DFT results

Cd5MnS5Se in P3m1, at 0.5 GPa
functional: r2SCAN
net magnetic moment μ: 0.42 μB/atom

L12 Fe₃Pt
functional: PBEsol
net magnetic moment μ: 2.04 μB/atom
lab value: saturation moment per atom 2.2 μB (Cu3Au (L1_2) type, ordered, extrapolated to 0 K, magnetization)

zircon-type lutetium orthophosphate in I4₁/amd
functional: PBE
volume: 11.9 Å³ per atom
lab value: volume 11.40 Å³/atom (diffraction)

cubic Mg₄HfSiO₈ in F4̄3m
functional: r2SCAN
Voigt-Reuss-Hill Poisson ratio ν_VRH: 0.299
isotropic aggregate VP: 7.348 km s⁻¹
aggregate shear-wave velocity VS: 3.935 km s⁻¹
θD from the mean sound velocity: 598.0 K

monoclinic CoPtSi₂ in P2₁, (010) plane strained biaxially by +0.75%
functional: MS2
density of states N(E) averaged over approximately EF ± 0.2 eV: 0.384 states/eV per atom

tetragonal Ba₂CeSnO₆ in P4/mmm
functional: PBEsol
enthalpy of formation: -2.78 eV atom⁻¹

rhombohedral ordered Na₀.₅Li₀.₅NbO₃ in R3
functional: PBEsol
CBM effective mass: 1.20 mₑ

monoclinic YScIn₂N₄ in P2/m
functional: revPBE
CBM effective mass: 0.37 mₑ

monoclinic ordered Ge₀.₅Si₂.₅N₄ in Pm, (001) plane strained biaxially by -0.8%
functional: HSE06@PBE
computed E_gap: 5.53 eV

trigonal ZnMn₂Te₃ in P3̄m1
functional: PBE
density: 6.445 g/cm3
mean nearest-neighbour distance: 2.875 angstrom
unit-cell edge length a: 4.111 angstrom
cell length c: 19.64 angstrom
average nearest-neighbor distance at the 8-coordinate Zn site: 3.001 angstrom

hcp hafnium in P6₃/mmc
functional: LDA
density of states N(E) averaged over approximately EF ± 0.2 eV: 0.843 states/eV per atom

zinc-blende gallium(III) arsenide
functional: PBE
hardness (Vickers, empirical estimate): 6.006 GPa
isotropic aggregate VP: 4.734 km s⁻¹
aggregate shear-wave velocity VS: 2.817 km s⁻¹
θD from the mean sound velocity: 322.1 K
lab value: microindentation hardness 7.5 GPa, longitudinal speed of sound 5150 m/s, transverse speed of sound 3.35 km/s (300 K), Debye temperature 360 K (zinc blende, calorimetric)

orthorhombic ordered In₀.₅Ga₀.₅Se in I222, (001) plane strained biaxially by -1%
functional: PBE
d_max from In to its first coordination shell: 3.418 angstrom
out-of-plane strain ε⊥ for the (001) orientation: 0.822 %

cubic Ta₄GeC₃ in P4̄3m
functional: vdW-DF-cx
remark: doubtful: it includes the strain energy of another functional's geometry
enthalpy of formation: 0.16 eV atom⁻¹

monoclinic GeSi₅C₅Sn in Pm, (001) plane strained biaxially by -1%
functional: PBEsol
density of states N(E) averaged over approximately EF ± 0.4 eV: 0.121 states/eV per atom
total energy per atom referenced to zero strain: 2.691 meV atom⁻¹
⟨σ∥⟩ (tension positive): -3.246 GPa

monoclinic In₂CuSn in P2₁/m
functional: PET-MAD-S 1.6 (machine-learned potential)
volume: 22.2 Å³ per atom